Calculated properties

formula; symmetry; case; theory; remark; result; experiment
Al5NiSc3(10-10); P-62m; d_slab = 17.3 Å; optB86b-vdW; -; workfunction 3.93 eV; -
CoMnP6; C2/m; neutral native phosphorus interstitial, vs. pure elements, 32 atoms/cell; r2SCAN; -; formation energy 0.91 eV; -
AlCoHf(10-10); P-62m; d_slab = 5.9 Å; SCAN+rVV10; doubtful: it includes the strain energy of another functional's geometry; surface energy γ 2.57 J/m2; -
Cr2Ba3S6; R-3c; neutral vacant barium site, 44 atoms/cell; r2SCAN+rVV10; not the ground state; "total spin moment per cell 22 Bohr magnetons; maximum spin magnetic moment on a single atom 2.903 Bohr magnetons"; -
CrB-type strontium monogermanide; -; -; r2SCAN; -; "unit cell dimension a 4.829 Å; unit-cell edge length b 11.37 Å; cell length c 4.198 Å; ρ 4.617 g/cc; average nearest-neighbour interatomic distance 2.962 Å; shortest interatomic contact 2.637 Å"; a = 4.808, b = 11.36, c = 4.169 Å (on the paper's own axes)
Al3Ni2CoHf3; P-62m; -; SevenNet-0 (machine-learned potential); -; B0 129 GPa; -
ZnAg4Sr; P-6m2; -; r2SCAN+rVV10; -; DOS near EF (about ±0.4 eV) 0.380 states/eV per atom; -
Cd4Mg3S4Se3; P1; neutral vacant sulfur site (next to 1 Cd and 3 Mg), vs. pure elements, 28 atoms/cell; PET-OMat-S (machine-learned potential); -; formation energy 3.54 eV; -
Li2NaAsO4(110); Pmn2_1; d_slab = 8.4 Å; HSE06; -; electron affinity 0.92 eV; -
KNa2PO3S; Cm; -; r2SCAN; -; "unit cell dimension a 7.672 Å; unit-cell edge length b 7.903 Å; cell length c 5.482 Å"; -
CaCuO2; P4/mmm; -; PBEsol+DMFT; -; "largest lasting magnetic moment of any d shell in the paramagnetic regime 0.234 Bohr magnetons; largest instantaneous d-shell magnetic moment 0.792 Bohr magnetons; mass enhancement factor 2.077"; -
AlSr; P6_3/mmc; -; r2SCAN; -; enthalpy of formation -0.24 eV atom⁻¹; -
BiSb3S2Te4; Pm; -; r2SCAN+D3(BJ); -; cell volume per atom 30.6 Å3/atom; -
SnPd5Mg6(001); Immm; d_slab = 13.3 Å; PBEsol; -; workfunction 4.05 eV; -
GaBP2; P-4m2; Bi substituting for P, 1 in 16; PET-OMat-S (machine-learned potential); -; substitution energy E_sub 2.39 eV; -
SnFBr; P2_1/m; -; HSE06; -; calculated band-gap energy 3.32 eV; -
D024 Pd3Zr(10-11); P6_3/mmc; d_slab = 9.7 Å; PBEsol; -; surface energy γ 2.37 J/m2; -
stannic sulfide; Fd-3m; tellurium atom occupying a sulfur lattice site, 1 out of 32; PBEsol; -; substitution energy E_sub 0.78 eV; -
Sr8Te5Se; C2/m; -; PBEsol; -; "DOS near EF (about ±0.4 eV) 0.295 states/eV per atom; alloy formation enthalpy from the R-3m parent compounds Sr4Te3 and Sr4Se3 6.986 meV/atom"; -
Zr2GaC; R-3m; (11-20) surface, 6.6 Å film; r2SCAN; -; surface energy γ 2.24 J/m2; -
Ag3SF2(010); Immm; d_slab = 7.3 Å; HSE06; -; calculated band-gap energy 0.00 eV; -
Ga2MgCa; P4/mmm; -; r2SCAN; -; DOS near EF (about ±0.4 eV) 0.298 states/eV per atom; -
AgCaSr(100); I4mm; d_slab = 7.6 Å; r2SCAN; -; "average nearest-neighbour interatomic distance 3.173 Å; height difference between the highest and lowest nuclei in the film 6.391 Å; shortest interatomic contact 3.032 Å"; -
ZrTiTe3; P21/m; -; r2SCAN+D3(BJ)-ATM; -; cell volume per atom 26.7 Å3/atom; -
rubidium copper trifluoride; Cmmm; strontium atom occupying a rubidium lattice site, 1 out of 6; PBEsol; -; DOS near EF (about ±0.4 eV) 0.362 states/eV per atom; -
AlInTiHf; I4/mmm; -; PET-OMAD-S (machine-learned potential); -; B0 104 GPa; -
Ga6CoBa; P4/mmm; zinc atom occupying a gallium lattice site (next to 5 Ga), x_Zn = 16.7%; PBEsol+DMFT; -; "largest lasting magnetic moment of any d shell in the paramagnetic regime 0.379 Bohr magnetons; largest instantaneous d-shell magnetic moment 1.416 Bohr magnetons"; -
RuAl5; I4/mcm; Pt substituting for Ru, 1 in 8; r2SCAN+D3(BJ)-ATM; -; DOS near EF (about ±0.4 eV) 0.381 states/eV per atom; -
BiVO4; Pbcn; -; PBEsol; -; enthalpy of formation -1.96 eV atom⁻¹; -
Na2NbVS4; P-6m2; neutral S vacancy (3-fold site), 32-atom cell, from the pure elements; PET-OMat-S (machine-learned potential); doubtful: a label or description may not fit the structure that was computed; formation energy 3.14 eV; -
HfMg2O4(100); C2/m; d_slab = 21.1 Å; SevenNet-0 (machine-learned potential); -; surface energy γ 0.65 J/m2; -
VBa2S4; I4/mmm; indium atom occupying a vanadium lattice site, 1 out of 5; r2SCAN+rVV10; doubtful: it includes the strain energy of another functional's geometry; substitution energy E_sub 1.67 eV; -